Mn16SiC4 (C2/m): calculated and measured properties

Volume
- experiment: 10.61 Å³/atom (293 K, diffraction)
- calculated, DFT (r2SCAN): 11.34 Å³/atom